Calculated properties

When As substituting for Ti in AlB2-type TiB2 [P6/mmm] (1 in 8) is calculated with MACE-MPA-0 (machine-learned potential), the substitution energy E_sub is 7.22 eV.

When a (100)-oriented film of Fe5Rh (thickness of about 13 Å, with substitution of the outermost Fe by Ni) is calculated with hybrid DFT (HSE06), the magnetization M is 2.18 μ_B/atom.

When the (010) surface plane of ZrTaW2C4 [P2_1/m, No. 11] (7.8 Å thick) is calculated with DFT (r2SCAN), the electronic DOS in a window of about ±0.2 eV centered on the Fermi energy is 0.388 states/eV per atom.

We ran DFT (PBEsol) on ordered BaSi0.75Ge0.25N2 [P-4, No. 81] (remark: doubtful: the cell and its end members may not have kept one structure) and found that its enthalpy of mixing ΔH_mix from the I-42d end members BaSiN2 and BaGeN2 is 10.70 meV atom⁻¹.

We ran SCAN on YAg [R-3m] and found that its electronic DOS in a window of about ±0.4 eV centered on the Fermi energy is 0.629 states/eV per atom.

When Ba2NbO4 [I4/mmm, No. 139] is calculated with PBEsol+DMFT, the highest long-lived on-site d-electron moment in the paramagnetic (PM) phase is 0.398 μ_B, the maximum short-time (τ = 0) d-shell moment is 1.484 μ_B and the quasiparticle mass enhancement is 1.404.

We ran MACE-MPA-0 (machine-learned potential) on Rh2O3(II)-type Ga2O3 and found that its cell volume per atom is 9.7 A^3/atom. In the lab, Ga2O3 (C2/m) shows a volume of 10.44 Å³/atom (273 K, diffraction).

When the (0001) surface of IrCo2Al4 [R-3m] (19.4 Å film) is calculated with hybrid DFT (HSE06), the electron work function is 4.56 eV.

When MoTe2 [P-6m2, No. 187] is calculated with TASK, the calculated widest band gap in the vicinity of the Fermi level is 1.151 eV and the calculated energy of the lowest unoccupied state relative to the highest occupied state is 1.151 eV. Experiment gives MoTe2 (P63/mmc) a band gap of 0.94 eV (room-temperature photoluminescence).

When the (010) surface plane of Sr2MgPt2Sn3 [Cm, No. 8] (11.1 Å thick) is calculated with hybrid DFT (HSE06), the electronic DOS in a window of about ±0.2 eV centered on the Fermi energy is 0.349 states/eV per atom.

We ran DFT (LDA) on the (110) surface plane of MgSc2Fe [P4/mmm, No. 123] (4.4 Å thick) and found that its electron work function is 3.33 eV.

We ran MACE-MPA-0 (machine-learned potential) on NiAu4Sn10 [R-3m] and found that its ΔH_f is -0.13 eV/atom.

When a neutral Te vacancy (site 4 of 5) in CdHg3ZnTe5 [Cm] (30-atom cell, from the pure elements) is calculated with DFT (PBEsol), the E_f is 2.52 eV.

When the neutral point defect Y_Ga in YSc2GaN4 [Pm, No. 6] (simulation box of 32 atoms) is calculated with PBE0, the calculated widest band gap in the vicinity of the Fermi level is 3.542 eV and the calculated energy of the lowest unoccupied state relative to the highest occupied state is 3.542 eV.

We ran DFT (r2SCAN) on the neutral point defect V_Mn in MnPd6In [P4/mmm, No. 123] (32-atom supercell, elemental reference states) and found that its E_f is 2.95 eV.

When the (11-20) surface plane of AgCu [R-3m, No. 166] (6.9 Å thick) is calculated with DFT (PBEsol), the surface energy σ is 1.30 J/m².